First-principles data

DFT-LDA predicts that a (11-20)-oriented surface of MoSiC2 (space group P63mc, No. 186) (6.2 Å film) (remark: doubtful: it includes the strain energy of another functional's geometry) has a surface energy γ of 2.18 J m⁻².

BLYP predicts that a slab model of the (0001) surface of GaAlO3 (about 9 Å thick) has a calculated direct band gap of 3.505 eV.

GGA-PBEsol predicts that a Mo dopant on a Ti site in ZrTiSi4 (space group Amm2, No. 38) (1 in 5) has a substitution energy E_sub of 1.45 eV.

r²SCAN gives a Sn dopant on a Zr site (site 1 of 4) in Zr8N5 (space group P-4m2, No. 115) (12.5% Sn) a cell length c of 9.559 Å, an average bond length at the dopant site (4 nearest neighbors) of 2.455 Å and a relative change in volume per atom of 2.278 %.

GGA-PBEsol gives TiV2TaO8 (space group Pm, No. 6) a mean atomic volume of 10.5 Å^3/atom.

PBE0@PBE predicts that a sheet of InTe (space group R3m) (1 layer) has an IP of 6.16 eV.

rigid-ion Morse (force field) gives cubic perovskite calcium stannate a mean atomic volume of 12.9 Å^3/atom. When CaSnO3 (Pm-3m) is measured, the volume is 10.97 Å³/atom (diffraction).

DFT-LDA gives fcc Ir (space group Fm-3m) a mean density of states in a window of roughly ±0.4 eV centred on EF of 0.860 states/eV per atom.

DFT-LDA gives a (001)-oriented surface of Pt2GeSi (space group P21/c, No. 14) (7.3 Å film) a mean density of states in a window of roughly ±0.2 eV centred on EF of 0.360 states/eV per atom.

GGA-PBEsol gives WAl12 (space group Im-3, No. 204) a mean density of states in a window of roughly ±0.4 eV centred on EF of 0.334 states/eV per atom.

HSE06@PBE gives a Na dopant on an Ag site in rocksalt silver chloride (space group Fm-3m, No. 225) (1 in 16) a calculated largest Eg near the Fermi energy of 2.442 eV and a calculated HOMO-LUMO gap of 2.442 eV. In the lab, undoped AgCl (Fm-3m) shows a band gap of 3.2 eV (indirect).

GGA-PBEsol gives a (110)-oriented surface of θ-aluminum oxide (8.5 Å film) an IP of 6.53 eV.

r²SCAN predicts that a neutral Na vacancy in Na2H (space group P-3m1) (27-atom cell) has a mean density of states in a window of roughly ±0.4 eV centred on EF of 0.160 states/eV per atom.

HSE gives the neutral Si self-interstitial in diamond cubic silicon (32-atom cell) (remark: doubtful: the moment doesn't fit the electron count, so bands are partly filled on this k-mesh) a calculated largest Eg near the Fermi energy of 0.921 eV, a calculated HOMO-LUMO gap of 0.000 eV, a net magnetic moment of the simulation cell (spin only) of 0.737 Bohr magnetons and a max. atomic spin moment ms of 0.048 Bohr magnetons. When undoped Si (crystalline, Fd-3m) is measured, the band gap is 1.1 eV.

GGA-PBE predicts that a (110)-oriented surface of B2 cesium iodide (6.6 Å film) has an IP of 5.02 eV. Experimentally, CsI (Pm-3m) has an ionisation energy of 6.45 eV (photoelectric threshold).

DFT-LDA predicts that a (110)-oriented surface of Fe3Co2Pt (space group P4/mmm, No. 123) (5.9 Å film) has a mean density of states in a window of roughly ±0.2 eV centred on EF of 0.939 states/eV per atom, a near-EF spin polarization of -65.24 % and a max. atomic spin moment ms of 3.045 Bohr magnetons.